Computed values

We ran PBEsol on tetragonal ordered Zr$_{0.5}$Hf$_{0.5}$Se$_{2}$ [No. 123] (remark: doubtful) and found that its density of states within about 0.2 eV of the Fermi level is 0.346 states/eV per atom.

When trigonal ordered W$_{0.5}$Mo$_{0.5}$Se$_{1.5}$Te$_{0.5}$ [No. 156] (-4.5% uniaxial strain along [1-100]) is calculated with rev-vdW-DF2, the lattice constant a is 3.257 Å, the lattice constant c is 26.84 Å, the density is 8.445 g/cm³, the mean distance to the nearest neighbour is 2.546 Å, the shortest distance from W to its first shell of neighbours is 2.519 Å and the longest distance from W to its first shell of neighbours is 2.724 Å.

When rhombohedral GeN$_{2}$Zn [No. 160] (at 10 GPa) is calculated with PBEsol, the volume is 10.9 Å³/atom. As measured, GeN2Zn (Pna21) at ambient pressure has a volume of 11.40 Å³/atom (diffraction).

When orthorhombic ordered Ga$_{0.25}$Al$_{0.75}$N [No. 25] is calculated with PBE, the lowest optical phonon at the zone centre (negative if imaginary) is 178.8 cm⁻¹.

We ran WC on trigonal Co$_{5}$Cu [No. 164] (+1.6% biaxial strain in the (0001) plane, other dimensions held) and found that its density of states within about 0.2 eV of the Fermi level is 1.089 states/eV per atom, its spin polarisation near the Fermi level is -69.68 % and its largest spin moment on one atom is 1.727 μB.

When a sheet of InS is calculated with PBE, the ionization energy is 6.35 eV.

When trigonal PtS$_{4}$Sn [No. 164] (+2.25% biaxial strain in the (0001) plane, other dimensions held) is calculated with PBE0, the calculated band gap is 1.87 eV.

We ran PBE on tetragonal BCuGaS$_{4}$ [No. 82] and found that its density of states within about 0.2 eV of the Fermi level is 0.503 states/eV per atom.

When In4Ga4P5As3 [Cm] (+1.6% uniaxial strain along [010]) is calculated with PBE, the longest distance from As to its first shell of neighbours is 2.636 Å and the mean transverse strain is -0.385 %.

We ran PBE on monoclinic Co$_{2}$HfPtSi$_{4}$ [No. 6] and found that its density is 9.005 g/cm³, its mean distance to the nearest neighbour is 2.374 Å, its lattice constant a is 5.998 Å, its lattice constant b is 3.002 Å, its lattice constant c is 6.358 Å and its β of the conventional cell is 103.5 °.

We ran LDA on hexagonal CdS [No. 186] (+2.4% shear strain between [11-20] and [1-100]) and found that its calculated band gap is 0.68 eV. As measured, unstrained CdS (hexagonal (greenockite)) has a band gap of 2.42 eV (direct).

We ran PBE on M'-type O$_{4}$TaY (+4.5% shear strain between [010] and [100]) and found that its mean distance to the nearest neighbour is 1.989 Å, its shortest distance from Ta to its first shell of neighbours is 1.882 Å and its longest distance from Ta to its first shell of neighbours is 2.265 Å.

When trigonal C$_{3}$TaVW [No. 156] is calculated with PET-OMAD-S (machine-learned potential), the volume is 10.0 Å³/atom.

We ran r2SCAN+rVV10 on orthorhombic ordered W$_{0.25}$Mo$_{0.75}$Te$_{2}$ [No. 44] (at 1.5 GPa) and found that its lattice constant a is 3.522 Å, its lattice constant b is 27.75 Å, its lattice constant c is 6.102 Å, its density is 8.309 g/cm³, its mean distance to the nearest neighbour is 2.716 Å and its shortest distance from W to its first shell of neighbours is 2.716 Å.

When trigonal C$_{7}$Si$_{5}$ [No. 156] is calculated with GFN1-xTB (tight binding), the volume is 10.4 Å³/atom.

When cubic CV [No. 225] (on the lattice of NbC) is calculated with PBE, the calculated band gap is 0.00 eV. Experimentally, unstrained CV (NaCl type, Fm-3m) has a band gap of 0 eV (a metal, no gap).

We ran PW91 on trigonal ordered Ta$_{0.25}$Nb$_{0.75}$N [No. 156] (remark: doubtful: it includes the strain energy of another functional's geometry) and found that its energy of formation is -1.19 eV/atom.

We ran SevenNet-l3i5 (machine-learned potential) on hexagonal BCSi$_{4}$Ti$_{12}$ [No. 189] (+1.6% biaxial strain in the (0001) plane, other dimensions held) and found that its energy relative to the unstrained cell is 8.021 meV/atom and its mean in-plane stress, positive in tension is 5.298 GPa.

When AlB2-type HfB2 [P6/mmm] (+1.6% uniaxial strain along [0001]) is calculated with SCAN, the density of states within about 0.2 eV of the Fermi level is 0.096 states/eV per atom, the energy relative to the unstrained cell is 2.776 meV/atom and the uniaxial stress, positive in tension is 6.502 GPa.

We ran PBEsol on orthorhombic Bi$_{4}$Cd$_{2}$GaTa [No. 25] and found that its volume is 34.5 Å³/atom.

We ran MACE-MPA-0+D3(BJ) (machine-learned potential) on AlSb [F-43m] (on the lattice of GaSb) and found that its shear modulus (Hill average) is 25.48 GPa, its Young's modulus (Hill average) is 67.53 GPa, its elastic constant C11 is 86.47 GPa, its elastic constant C12 is 53.40 GPa, its elastic constant C44 is 34.04 GPa and its Poisson's ratio (Hill average) is 0.325. Measurements on unstrained AlSb (F-43m) find a shear modulus of 32.5 GPa (isotropic average) and a C12 of 43.4 GPa. Measurements on unstrained AlSb (cubic ZnS structure, F-43m) find a C11 of 89.4 GPa. Measurements on unstrained AlSb (sphalerite, F-43m) find a C44 of 41.55 GPa (300 K, ultrasonic wave propagation). Measurements on unstrained AlSb (zincblende, F-43m) find a Young's modulus of 79.4 GPa (isotropic polycrystal average) and a Poisson's ratio of 0.33.

When HfTi3O8 [C2/m] (+1.2% shear strain between [001] and [010]) is calculated with PBE, the hole mass (harmonic mean over directions) is 2.870 m_e, the energy relative to the unstrained cell is 0.558 meV/atom and the shear stress is 1.337 GPa.

We ran LDA on MgSiO3 [Pbcn] and found that its energy of formation is -3.20 eV/atom. Measurements on it find a formation enthalpy of -3086.2 kJ/mol for Mg2Si2O6 (protoenstatite, 298 K).

We ran PBEsol on trigonal ordered Cd$_{0.5}$Hg$_{0.5}$Te [No. 156] (-2% uniaxial strain along [11-20]) (remark: without LO-TO splitting) and found that its top optical phonon is 146 cm-1.

We ran r2SCAN on MnNi2Al [Fm-3m] and found that its net moment is 1.16 μB/atom.

When hexagonal RuSiZr [No. 189] (+2.25% shear strain between [1-100] and [11-20]) is calculated with SCAN, the density of states within about 0.2 eV of the Fermi level is 0.403 states/eV per atom.

When monoclinic MnO$_{3}$P [No. 12] is calculated with rev-vdW-DF2, the volume is 11.8 Å³/atom.

When ZrO2 [P42/nmc] is calculated with r2SCAN+rVV10, the volume is 11.2 Å³/atom. Experiment gives it a volume of 11.13 Å³/atom (diffraction).

When trigonal Pt$_{3}$SSe$_{7}$Ti [No. 156] is calculated with PBE+D3(BJ), the lattice constant a is 3.697 Å, the lattice constant c is 20.40 Å, the density is 8.373 g/cm³ and the mean distance to the nearest neighbour is 2.511 Å.

When alpha-CaF$_{2}$ is calculated with PBE (remark: without LO-TO splitting), the top optical phonon is 304 cm-1. In experiments on CaF2 (Fm-3m), the highest zone-centre phonon is 323 cm⁻¹ (fluorite, single crystal, 300 K, Raman spectroscopy).

We ran GLLB-SC on rhombohedral GaInO$_{3}$ [No. 148] (+1.6% biaxial strain in the (0001) plane) and found that its calculated band gap is 3.43 eV. Experiment gives unstrained GaInO3 (β-Ga2O3 type, C2/m) a band gap of 3.3 eV (approximate).

We ran PBEsol on vacancy-ordered double perovskite Cs2SnBr6 [Fm-3m] (remark: doubtful) and found that its mean electronic relative permittivity is 3.640 and its long-wavelength refractive index (mean over directions) is 1.908.